According to HSE06+D3, Zn2P2S6 (C2/m) has a formation energy per atom of -0.5 eV per atom.

According to AM05, rocksalt CoO (remark: in its own antiferromagnetic order) has a net magnetization of 0.0 Bohr magnetons per atom.

At the AM05 level, hexagonal Laves phase LaOs2 shows a net magnetization of 0.0 Bohr magnetons per atom.

At the r2SCAN-L level, Hf3Si2 (P4/mbm, #127) shows a formation energy per atom of -0.7 eV per atom.

According to HSE06+D3, Mo2BC (Cmcm, #63) has an elastic tensor component C33 of 679 GPa, an elastic tensor component C44 of 208 GPa and an elastic tensor component C66 of 219 GPa.

Experiment gives Li2EuGeS4 (I-42m) a = 6.545, c = 7.696 Å (tetragonal, 173 K). According to revPBE, Li2EuGeS4 (I-42m) has a lattice parameter along the a axis of 6.611 angstrom and a lattice parameter c of 7.907 angstrom.

At the HSEsol level, BaNiF4 (Cmc21) shows a computed minimum direct band gap of 5.99 eV.

In the lab, AlSb (F-43m) shows a C44 of 41.55 GPa (sphalerite, 300 K, ultrasonic wave propagation). According to DFT-r2SCAN, B3 AlSb has an elastic tensor component C33 of 86.1 GPa, an elastic tensor component C44 of 41.4 GPa and an elastic tensor component C66 of 41.4 GPa.

Experimentally, CeCu2Si2 (I4/mmm) has an ordered moment of 0.1 μB (for Ce, roughly, at a low temperature, by neutron diffraction, in crystals that order, where others only superconduct). According to DFT-PBE, CeCu2Si2 (I4/mmm, #139) has a spin magnetic moment μS on the cerium atom of 0.36 μ_B.

At the SCAN level, rocksalt CaTe (Fm-3m, #225) shows an isotropic shear modulus of 26.4 GPa, an isotropic Young's modulus of 65.0 GPa, a ν (polycrystalline) of 0.229, an elastic tensor component C11 of 90.2 GPa, an elastic tensor component C12 of 14.9 GPa and an elastic tensor component C13 of 14.9 GPa.

Measurements on ScAl3 (Pm-3m) find a bulk modulus of 91.5 GPa (L12 ordered cubic, 298 K). According to r2SCAN+D3, L12 ScAl3 (Pm-3m, #221) has a bulk elastic modulus of 98 GPa.

At the HSEsol level, cubic RuSe2 shows a computed minimum direct band gap of 1.56 eV.